DFT (PBE) gives SrTiO3 (R3m) a shear modulus (VRH average) of 57.21 GPa, a Hill-averaged Young's modulus of 149.6 GPa, a single-crystal elastic constant C11 of 267.5 GPa, a single-crystal elastic constant C12 of 86.95 GPa and a single-crystal elastic constant C13 of 56.96 GPa. In experiments on SrTiO3 (Pm-3m), the Young's modulus is 285 GPa. In experiments on SrTiO3 (perovskite, cubic, Pm-3m), the shear modulus is 116.78 GPa (298 K, Hill average of single-crystal constants, ultrasonic pulse).
PBE+D3(BJ) predicts that WTaS4 (P-6m2, #187) has an E_f of -1.0 eV atom⁻¹.
DFT (PBEsol) predicts that Y2TaNbO8 (C2) (+2% biaxial strain in the (001) plane) has an average volume per atom of 12 Å³ per atom.
SCAN gives TiHfN2 (P4/mmm, #123) (P = 2 GPa) an average volume per atom of 10 Å³ per atom.
HSE06@PBE gives TaAlO4 (I41/a, #88) a calculated smallest direct gap of 5.570 eV.
DFT (PBEsol) gives YMgKN2 (P-4m2, #115) (P = 4 GPa) a lowest zone-center optical phonon frequency (negative if imaginary) of 68.58 cm⁻¹, a mean clamped-ion dielectric constant of 4.864 and a directionally averaged long-wavelength refractive index of 2.206.
DFT (PBEsol) gives Zr3HfO8 (Amm2, #38) (biaxially strained by +3% in the (010) plane) an average volume per atom of 11 Å³ per atom.
DFT (PBE) gives Tl6Co6Zr (Immm, #71) a magnetic moment of 0.0 μ_B/atom.
DFT (PBE) gives HgRu3C (Pm-3m, #221) an average volume per atom of 14 Å³ per atom.
DFT (PBEsol) gives calcite-type VBO3 (remark: doubtful) a largest atomic spin magnetic moment of 1.850 Bohr magnetons.
MACE-MPA-0 (machine-learned potential) gives TaMoC2 (P-3m1, #164) an E_f of -0.2 eV atom⁻¹.
DFT (PBEsol) predicts that AlScZnO4 (R3m, #160) has an average volume per atom of 11 Å³ per atom.
DFT (PBE) predicts that rock-salt LiCl (remark: doubtful; without LO-TO splitting) has a highest-frequency Γ mode without LO–TO splitting of 172 cm⁻¹. Experimentally, LiCl (Fm-3m) has a highest zone-centre phonon of 201 cm⁻¹ (film, far-infrared transmission).
SevenNet-0 (machine-learned potential) gives chalcopyrite MgSiN2 (I-42d, #122) an average volume per atom of 11 Å³ per atom.
DFT (PBEsol) predicts that InVO4 (I41/a) (+0.75% uniaxial strain along [110]) has an E_strain of 0.166 meV/atom and a σ (uniaxial, tension positive) of 0.734 GPa.
PET-MAD-S 1.6 (machine-learned potential) predicts that Sn2Ge2STe3 (Cm, #8) (biaxially strained by +2% in the (010) plane) has an average volume per atom of 29 Å³ per atom.
DFT (PBEsol) predicts that CuCa2O3 (Immm, #71) has a near-Fermi-level density of states (DOS, window half-width ≈ 0.2 eV) of 0.116 states/eV per atom.
DFT (r2SCAN) gives AgCuIn (I4mm) (-0.5% uniaxial strain along [001]) a near-Fermi-level density of states (DOS, window half-width ≈ 0.2 eV) of 0.234 states/eV per atom and a mean Fermi speed of 12.61 10⁵ m/s.
DFT (PBEsol) gives RhRu3Mo2W2 (Pm, #6) (uniaxially strained by -1.2% along [100]) a near-Fermi-level density of states (DOS, window half-width ≈ 0.2 eV) of 0.796 states/eV per atom, an E_strain of 2.406 meV/atom and a σ (uniaxial, tension positive) of -4.225 GPa.
DFT (PBEsol) predicts that AlInPSb (P-4m2, #115) (uniaxially strained by -3% along [100]) has an E_strain of 6.405 meV/atom and a σ (uniaxial, tension positive) of -2.464 GPa.
DFT (PBE) gives Pb2Pd3FeSb2 (Cmc21, #36) a largest atomic spin magnetic moment of 2.660 Bohr magnetons.
DFT (PBE) predicts that LiAgF2 (C2/m) has a calculated Eg of 1.9 eV.
DFT-LDA predicts that Ni (Fm-3m) has an average volume per atom of 10 Å³ per atom. Measurements on it find a volume of 10.94 Å³/atom (diffraction).
SevenNet-0 (machine-learned potential) gives Sn4AlInN2 (P-6m2, #187) (remark: without LO-TO splitting) a highest-frequency Γ mode without LO–TO splitting of 418 cm⁻¹.
PBE+D3 gives BiRb (P4/mmm, #123) an average volume per atom of 36 Å³ per atom.
DFT (PBEsol) predicts that Sn2Ag5Zr (Pmm2, #25) (biaxially strained by +2% in the (100) plane) has a calculated Eg of 0.0 eV.
MACE-MPA-0 (machine-learned potential) gives rutile TiO2 (P42/mnm, #136) (biaxially strained by +0.5% in the (001) plane) an E_strain of 0.538 meV/atom and an average in-plane stress (tensile positive) of 1.601 GPa.
PET-OMAD-S (machine-learned potential) predicts that beta-Ge3N4 (P63/m, #176) (-3.6% (0001) biaxial strain, out-of-plane dimension fixed) has an E_strain of 47.01 meV/atom and an average in-plane stress (tensile positive) of -18.01 GPa.
DFT (PBE) predicts that AlScN2O8 (C2, #5) has a calculated Eg of 3.9 eV.
PW91+SOC gives a sheet of ZrS2 (on the lattice of TiS2) (remark: doubtful: the gap is so narrow that the bands may be crossed or inverted) a calculated Eg of 0.1 eV.
DFT (PBEsol) predicts that Ru2TaTi (Fm-3m, #225) has an average volume per atom of 15 Å³ per atom.
rSCAN gives Ge2ScGaS5 (P3m1) (remark: doubtful: the gap is so narrow that the bands may be crossed or inverted) a calculated smallest direct gap of 1.038 eV.